Calculated properties

Within r2SCAN, CuGa2Si2N5 (P-6m2) is found to have a cell volume per atom of 11.1 Å3/atom.
Ti5Si2O (Immm) was studied in r2SCAN, where its max. atomic moment equals 0.39 μ_B, its saturation magnetization equals 0.00 T, its magnitude of the spin polarization at the Fermi level equals 0.00 % and its energy of the lowest non-ferromagnetic order relative to the ferromagnetic state equals -6 meV per magnetic atom.
Ca2NiAg (P4/mmm) was studied in r2SCAN (remark: the magnetic order is undecided), where its max. atomic moment equals 0.42 μ_B, its saturation magnetization equals 0.00 T, its magnitude of the spin polarization at the Fermi level equals 0.00 % and its energy of the lowest non-ferromagnetic order relative to the ferromagnetic state equals -2 meV per magnetic atom.
Within HSE06, CaZnOTe (P6_3mc) is found to have a calculated band gap E_g of 2.53 eV.
Y2CoTi2N5 (Cm) was studied in r2SCAN, where its max. atomic moment equals 2.02 μ_B, its saturation magnetization equals 0.00 T, its magnitude of the spin polarization at the Fermi level equals 38 % and its energy of the lowest non-ferromagnetic order relative to the ferromagnetic state equals -8 meV per magnetic atom.
CsAgBr2 (Cmcm) was studied in the RPA on the volume (on r2SCAN's orbitals), where its RPA equilibrium volume equals 33.07 Å3/atom. Experimentally, CsAgBr2 (Cmcm) has a volume of 33.86 Å³/atom (diffraction).
Within r2SCAN+rVV10, CoIr2S5 (P-1) is found to have a magnitude of the spin polarization at the Fermi level of 86 %.
Ra2Ba4Au3Sb3 (P-3m1) was studied in r2SCAN+rVV10, where its density ρ equals 7.66 g/cm^3, its decomposition energy ΔE_d (compound minus competing phases) equals 16 meV per atom and its energy of cohesion equals 3.74 eV per atom.
Within r2SCAN, Ca2PbSnTeSe3 (Pmmm) is found to have a magnetic moment per atom of 0.00 μ_B/atom.
MnFeHfN3 (Pnma) (spin polarisation off) was studied in r2SCAN, where its density ρ equals 9.53 g/cm^3, its energy of cohesion equals 5.42 eV per atom and its DOS at the Fermi level equals 0.369 per eV per atom.
ordered Ge0.5Si0.5 (Pmma) was studied in AFQMC on cohesion (against r2SCAN+rVV10), where its AFQMC correction to E_coh equals -0.03 eV per atom.
CsAgCuF5 (C2/c) was studied in r2SCAN+U+rVV10, where its max. atomic moment equals 0.82 μ_B, its saturation magnetization equals 0.00 T and its energy of the lowest non-ferromagnetic order relative to the ferromagnetic state equals -12 meV per magnetic atom.